formula & space group & system & observed & method & remark & result \\
\hline
MoS2 & - & sheet & - & DFT (r2SCAN) & - & ionization energy 6.10 eV \\
cubic Mo4InSe8 & F-43m, no. 216 & - & - & HSEsol & - & largest spin moment on one atom 0.235 μB \\
hexagonal Co6ZrSiGe5 & P6mm, no. 183 & -3% (0001) biaxial strain & - & DFT-PBEsol & - & strain normal to the (0001) plane 1.617 % \\
orthorhombic Ru2CuAl5 & Pmm2, no. 25 & - & - & rSCAN & - & density of states within about 0.2 eV of the Fermi level 0.262 states/eV per atom \\
monoclinic FeCo2Pt & C2/m, no. 12 & same cell size and shape as FeCo2Ni & - & DFT-PBEsol & - & mean distance to the nearest neighbour 2.395 Å; mean distance from the Pt site to its 14 nearest neighbours 2.564 Å \\
tetragonal VHf2NbO8 & I-4, no. 82 & - & - & DFT-PBEsol & - & net magnetic moment 0.17 μB/atom \\
orthorhombic ordered Ta0.5Nb0.5P & Pmm2, no. 25 & - & - & DFT-PBEsol & - & lattice constant a 3.285 Å; lattice constant b 3.318 Å; lattice constant c 5.692 Å; density 8.988 g/cm³; mean distance to the nearest neighbour 2.519 Å; shortest distance from P to its first shell of neighbours 2.518 Å \\
monoclinic Si2GeO6 & C2, no. 5 & +0.8% (001) biaxial strain & - & vdW-DF-C09 & - & calculated band gap 4.39 eV \\
MgO & Pm-3n & - & MgO (Fm-3m): band gap = 7.83 eV & DFT (LDA) & - & calculated smallest direct gap 2.801 eV \\
VHfCN & R3m & - & - & DFT-PBEsol & - & lattice constant a 3.076 Å; lattice constant c 14.93 Å; density 10.40 g/cm³; mean distance to the nearest neighbour 2.136 Å; shortest distance from N to its first shell of neighbours 2.149 Å; longest distance from N to its first shell of neighbours 2.215 Å \\
hexagonal ordered Ge1.5Si1.5N4 & P-6, no. 174 & - & - & DFT (r2SCAN) & - & calculated band gap 3.67 eV \\
tetragonal Zr2AgIn & P4mm, no. 99 & same cell size and shape as Ti2AgIn & - & DFT (LDA) & - & mean distance to the nearest neighbour 2.778 Å; mean distance from the Zr site to its 14 nearest neighbours 3.008 Å \\
cubic Rb2AgSbCl6 & Fm-3m, no. 225 & +1.2% (111) biaxial strain & - & DFT (r2SCAN) & - & volume 30.1 Å³/atom \\
tetragonal Sc6SnB2Sb & P4/mmm, no. 123 & - & - & PET-OMAD-S (machine-learned potential) & - & elastic constant C44 60.27 GPa \\
YInGa2O6 & P-3m1 & - & - & HSE06@PBE & - & calculated smallest direct gap 3.730 eV \\
Ge3BiGaTe6 & R3m & - & - & rev-vdW-DF2 & - & formation energy -0.13 eV/atom \\
Janus SnSSe & - & uniaxial strain ∥ [11-20]: +2.4% & SnSSe (alloy, P-3m1): band gap = 1.59 eV (nanostructure, diffuse reflectance) & PBE+D3 & - & calculated band gap 0.68 eV \\
NaYBi6 & P4/mmm & - & - & DFT-PBEsol & - & density of states within about 0.2 eV of the Fermi level 0.480 states/eV per atom \\
hexagonal yttrium orthoaluminate & P6_3/mmc, no. 194 & - & a = 3.68, c = 10.52 Å ((1,0)-type); YAlO3 (perovskite, Pnma): density = 5.37 g/cm³ (single crystal) & DFT-PBEsol & - & density 4.673 g/cm³; mean distance to the nearest neighbour 1.929 Å; lattice constant a 3.442 Å; lattice constant c 11.35 Å; shortest distance from Al to another atom 1.807 Å \\
monoclinic ordered Sn0.75Ge0.25O & Cm, no. 8 & - & - & rev-vdW-DF2 & - & mean electron effective mass 0.32 m_e \\
monoclinic ordered Sn0.5Si0.5O2 & P2, no. 3 & - & - & DFT-PBEsol & - & formation energy -2.07 eV/atom \\
trigonal GaAl2P3 & P3m1, no. 156 & same cell size and shape as GaAl2As3 & - & WC & - & calculated smallest direct gap 1.357 eV \\
B2 PdAl & - & - & - & MACE-MPA-0 (machine-learned potential) & - & longitudinal speed of sound in a polycrystal 5.151 km/s; transverse speed of sound in a polycrystal 2.309 km/s; elastic Debye temperature 319.1 K \\
trigonal ordered Mg0.5Zn0.5O & P3m1, no. 156 & -1.5% (0001) biaxial strain & - & DFT-PBEsol & - & mean electron effective mass 0.26 m_e \\
In2Sc4BN7 & Imm2 & - & - & MACE-MPA-0 (machine-learned potential) & - & formation energy -0.78 eV/atom \\
monoclinic Ru2GaP & P2_1, no. 4 & -3% [001] uniaxial strain, lateral dimensions fixed & - & DFT-PBEsol & - & mean distance to the nearest neighbour 2.325 Å; shortest distance from Ru to its first shell of neighbours 2.283 Å; longest distance from Ru to its first shell of neighbours 2.494 Å \\
tetragonal Cu2ZnSnO4 & P4mm, no. 99 & 1.5 GPa & - & r2SCAN+D3(BJ) & - & volume 13.4 Å³/atom \\
tetragonal Cr3P & I-4, no. 82 & +1.5% (001) biaxial strain & - & DFT-PBE & doubtful: the average over energy may be far from the value at the Fermi level itself, and can even change the other way & density of states within about 0.4 eV of the Fermi level 1.009 states/eV per atom \\
wurtzite indium nitride & - & - & volume = 15.39 Å³/atom (diffraction) & PET-MAD-S 1.6+D3(BJ) (machine-learned potential) & - & volume 15.4 Å³/atom \\
trigonal ordered Ga0.5Al0.5N & P3m1, no. 156 & uniaxial strain ∥ [0001]: -1.5% & - & DFT-PBE & - & hole mass (harmonic mean over directions) 0.787 m_e; energy relative to the unstrained cell 2.660 meV/atom; uniaxial stress, positive in tension -4.933 GPa \\
orthorhombic lead zirconate & Amm2, no. 38 & -3% (001) biaxial strain & - & DFT (LDA) & - & hole mass (harmonic mean over directions) 0.576 m_e \\
tetragonal ordered InP0.5As0.5 & P-4m2, no. 115 & uniaxial strain ∥ [001]: +1% & - & SevenNet-l3i5+D3(BJ) (machine-learned potential) & - & energy relative to the unstrained cell 0.509 meV/atom; uniaxial stress, positive in tension 0.601 GPa \\